## Li2TaNbS6 (R-3), -1.5% uniaxial strain along [0001]
PW91 results
calculated band gap: 0.00 eV

## GeVCSn (#156)
LAK results
calculated band gap: 0.00 eV

## WZrC (#6)
PBEsol results
calculated band gap: 0.00 eV

## Hg$_3$Cd$_2$ZnS$_3$Te$_3$ (#8), (001) in-plane biaxial strain of +1%
PBE0 results
calculated band gap: 0.83 eV

## SnO$_2$ (#137)
GW (G₀W₀@LDA) results
calculated band gap: 2.34 eV
lab value: SnO2 (P42/mnm): band gap 3.6 eV (300 K, optical)

## ordered Cd$_{0.25}$Zn$_{0.75}$S (#156)
HSE06 results
calculated band gap: 2.84 eV
lab value: Cd0.25Zn0.75S (alloy, P63mc): band gap 3.2 eV (film, optical absorption)

## PtPdSe3S (P21), +3% uniaxial strain along [010]
HSE06@PBE results
calculated band gap: 0.67 eV

## t-HfO$_2$
HSE06@PBE results
calculated band gap: 6.40 eV
lab value: HfO2 (monoclinic, P21/c): band gap 5.8 eV

## β-Ge3N4 (P63/m), -1.2% biaxial strain in the (0001) plane
HSE06 results
remark: doubtful: the k-points may have missed a band edge, or a crossing of bands
calculated band gap: 3.75 eV

## MoWTaC$_3$ (#146)
PBEsol results
calculated band gap: 0.00 eV

## Ti2CN (R-3m)
LDA results
calculated band gap: 0.00 eV

## ordered In$_{0.5}$Al$_{0.5}$N (#8)
HSE06@PBE results
calculated band gap: 2.27 eV
lab value: In0.5Al0.5N (alloy, wurtzite, P63mc): optical gap 2.56 eV (film, sputtered on sapphire, degenerate n-type 10^20-10^21 cm-3, Burstein-Moss shifted)

## PbSnO2, sheet, +3.2% biaxial strain in its plane
PBE0@PBE results
calculated band gap: 3.78 eV

## BN, sheet
HSE06@PBE results
calculated band gap: 5.64 eV

## Bi$_4$AsO$_4$I (#12), -0.75% uniaxial deformation along [001]
PBEsol results
calculated band gap: 0.00 eV

## Al$_2$GaPAs$_2$ (#156), P = 1.5 GPa
revPBE results
calculated band gap: 1.34 eV